Q: What does PBEsol give for L12 PtFe3?
A: The B_0 is 184 GPa.

Q: What does r2SCAN0 give for indium aluminum gallium oxide (InAlGa2O6) (Cm, no. 8) (under uniaxial strain of +3.6% in the [100] direction, other dimensions fixed)?
A: The computed smallest valence-to-conduction band gap at the same k-point is 4.775 eV.

Q: What does WC give for body-centered cubic columbium ((001) plane strained biaxially by +1.5%, remaining dimensions unchanged)?
A: The near-Fermi-level density of states (DOS, window half-width ≈ 0.2 eV) is 1.526 states/eV per atom and the average Fermi velocity is 5.541 10⁵ m/s.

Task: estimate the r2SCAN+rVV10 result for MgSn5O6 (Cm).
Answer: hole effective mass (harmonic mean over directions) 0.817 m0

Task: estimate the PBEsol result for scandium aluminum gallium nitride (Sc2AlGaN4) (P3m1, no. 156) (under uniaxial strain of -3.6% in the [1-100] direction).
Answer: effective mass of electrons 0.29 m0

Q: What does PET-OMAD-S (machine-learned potential) give for trigonal tellurium ((10-10) plane strained biaxially by -0.75%) (remark: without LO-TO splitting)?
A: The highest phonon wavenumber at q = 0 (without LO–TO splitting) is 124 1/cm.
In the lab, unstrained Te (P3221) shows a highest zone-centre phonon of 141 cm⁻¹ (Raman at room temperature).

Task: estimate the PET-OMat-S (machine-learned potential) result for Cu4Al3 (C2/m).
Answer: cell volume per atom 13.2 Å3/atom

Task: estimate the BLYP result for rock-salt YAs (Fm-3m).
Answer: VRH Poisson's ratio 0.217, v_L (polycrystal) 5.086 km s⁻¹, v_t (polycrystal) 3.058 km s⁻¹ and Debye temperature from elastic wave velocities 340.4 K

Q: What does WC give for CuCdZn4O6 (R3)?
A: The largest atomic spin magnetic moment is 0.544 Bohr magnetons.

Task: estimate the PET-MAD-S 1.6 (machine-learned potential) result for indium gallium aluminum nitride (In2GaAl2N5) (R3m, no. 160).
Answer: B_0 172 GPa

Q: What does PET-OMAD-S (machine-learned potential) give for intermetallic WCu (P4/mmm, no. 123) (remark: without LO-TO splitting)?
A: The highest phonon wavenumber at q = 0 (without LO–TO splitting) is 233 1/cm.

Q: What does PBEsol give for intermetallic Co2Ni2Al3 (R-3m, no. 166) ((0001) plane strained biaxially by +1.2%) (remark: doubtful)?
A: The shortest Co nearest-neighbour distance is 2.450 angstrom.

Task: estimate the PBEsol result for intermetallic Tl5AlBi6 (I4/mmm, no. 139).
Answer: D_calc 10.93 g cm⁻³, average nearest-neighbor distance ⟨d_NN⟩ 3.383 angstrom, lattice parameter a 4.784 angstrom, unit-cell parameter c 30.59 angstrom and average of the 10 shortest interatomic distances from the Al site 3.384 angstrom

Task: estimate the PBEsol result for tetragonal tungsten silicide (I4/mmm, no. 139) (under uniaxial strain of -2.4% in the [110] direction).
Answer: min. optical phonon freq. at Γ (imag. as negative) 253.3 1/cm

Q: What does PBE give for Fe2Sc2N3Cl3 (P-6m2, no. 187) (remark: not the ground state)?
A: The total magnetic moment per atom is 0.69 μ_B/atom.

Q: What does PET-MAD-S 1.6 (machine-learned potential) give for zinc-blende gallium(III) antimonide?
A: The cell volume per atom is 28.9 Å3/atom.